Calculations on orthorhombic VWN2 [Pmm2] with DFT-PBE yield a density of states within about 0.2 eV of the Fermi level of 0.476 states/eV per atom and a mean Fermi velocity of 4.001 10⁵ m/s.
Calculations on GeHfCSn [P3m1] with DFT-PBEsol yield a volume of 20 Å³ per atom.
With DFT (LDA), we obtain for orthorhombic Sn2CGe [Pmn21] a volume of 20 Å³ per atom.
With DFT-PBEsol, we obtain for monoclinic zirconium silicate (ZrSiO4) [P21/c] a density of 5.060 g/cm³, a mean distance to the nearest neighbour of 1.823 Å, a lattice constant a of 5.306 Å, a lattice constant b of 4.571 Å, a lattice constant c of 5.272 Å and a β of the conventional cell of 109.8 °. Measurements on ZrSiO4 (zircon, I41/amd) find a density of 4.68 g/cm³ (theoretical density).
Calculations on monoclinic BiSbS3 [Cm] with PBE+D3 yield a formation energy of -0.3 eV per atom.
Calculations on trigonal Cd2ZnCl6 [P-3m1] (uniaxial [11-20] strain of +1.5%) with DFT-PBE yield a mean electron effective mass of 0.71 electron masses.
With DFT-PBEsol, we obtain for cubic rubidium cadmium fluoride [Pm-3m] (remark: doubtful) a hole mass (harmonic mean over directions) of 1.018 m_e.
Calculations on trigonal Cu2InAlO4 [P-3m1] with MACE-MPA-0 (machine-learned potential) (remark: without LO-TO splitting) yield a highest zone-center phonon frequency of 711 cm⁻¹.
With DFT-PBE, we obtain for cubic aluminum nitride (AlN) [F-43m] a bulk modulus of 194 GPa. In the lab, AlN (P63mc) shows a bulk modulus of 200 GPa (polycrystal, ultrasonic).
With DFT-PBEsol, we obtain for D022 titanium trialuminide [I4/mmm] (external pressure of 3 GPa) a density of states within about 0.2 eV of the Fermi level of 0.422 states/eV per atom, a mean Fermi velocity of 4.687 10⁵ m/s, a Drude plasma energy (mean over directions) of 4.294 eV, a Drude plasma energy (in the basal plane) of 4.417 eV, a Drude plasma energy (along c) of 4.036 eV and a resistivity times mean free path, ρλ (mean over directions) of 14.19 10⁻¹⁶ Ω m².
Calculations on hexagonal silicon carbide (SiC) [P-6m2] (initialized in the P-6m2 phase) with rev-vdW-DF2 yield an elastic constant C33 of 31.21 GPa, an elastic constant C44 of 12.52 GPa and a Poisson's ratio (Hill average) of 0.232. In the lab, SiC (phase not stated) shows a Poisson's ratio of 0.19 (ceramic, sintered).
With DFT-HSE06, we obtain for cotunnite-type lead bromide a computed band gap of 4.1 eV. As measured, PbBr2 (Pnma) has a band gap of 4.1 eV (8 K, two-photon excitation spectroscopy).
With DFT-r2SCAN, we obtain for cubic dinickel phosphide (Ni2P) [Fm-3m] a density of states within about 0.2 eV of the Fermi level of 0.772 states/eV per atom and a mean Fermi velocity of 4.782 10⁵ m/s.
Calculations on C49 zirconium disilicide ((001) in-plane biaxial strain of +3.6%) with DFT-PBE yield a longest distance from Zr to its first shell of neighbours of 3.106 Å and a strain normal to the (001) plane of -1.882 %.
Calculations on β-quartz germanium dioxide with DFT-PBE yield a volume of 17 Å³ per atom. Experiment gives GeO2 (P42/mnm) a volume of 9.20 Å³/atom (diffraction).
With DFT-PBEsol, we obtain for tetragonal K2TaSbO6 [P4/mmm] (remark: doubtful) a hole mass (harmonic mean over directions) of 1.211 m_e.